Computed values

IrO(OH) [Pmn21] / r2SCAN+U / net moment 0.00 μB/atom
HgCl [P21/c] / r2SCAN+rVV10 / volume 26.0 Å³/atom; vs observed: HgCl (I4/mmm): volume 27.35 Å³/atom (diffraction)
BaFeAlO4 [P63] / r2SCAN+U / density 4.29 g/cm³ / energy above competing phases 38 meV/atom
(C4H6O4)(Br2) [P-1] / r2SCAN+D4 / volume 12.5 Å³/atom
BeFeF4 [I-4] / r2SCAN+U (remark: the magnetic order is undecided) / largest atomic moment 3.38 μB / magnetisation 0.46 T / lead of parallel spins over the best other order 0.0 meV per magnetic atom
CdInCl3 [Pnma] / r2SCAN+rVV10 / density 4.31 g/cm³ / energy above competing phases -9 meV/atom / cohesive energy 2.85 eV/atom
Cu2InGaS4 [I-4] / hybrid DFT (HSE06) / calculated band gap 1.67 eV
LaZrAs [I4/mmm] / r2SCAN+rVV10 (remark: the magnetic order is undecided) / net moment 0.00 μB/atom
tetragonal MnCuAs / hybrid DFT (HSE06) / calculated band gap 0.00 eV
Lu3ScO6 [R-3] / HSE06, of the electrons alone, at long wavelengths / refractive index 1.917 / birefringence 0.020
ScP2 [P21/c], compare: mixture / RPBE against the same mixture / energy in RPBE above the mixture of its competing phases 85 meV per atom
TlMo3Te3 [P63/m] / r2SCAN+rVV10 / net moment 0.00 μB/atom
CuMnBr4 [P2/m] / r2SCAN+U+rVV10 / density 4.77 g/cm³ / energy above competing phases 55 meV/atom / states at Fermi level 0.33 per eV per atom
Sr2(HSO4)2(SO4) [C2/c] / DD-r2SCANH with spin-orbit coupling / excess of the least direct gap over the band gap by DD-r2SCANH 0.02 eV
Li3Cr2O5 [P1] / r2SCANh / band gap by r2SCANh 1.29 eV / excess of the least direct gap over the band gap by r2SCANh 0.05 eV
YCd2 [I4/mmm] / DFT (r2SCAN) / bulk modulus 60 GPa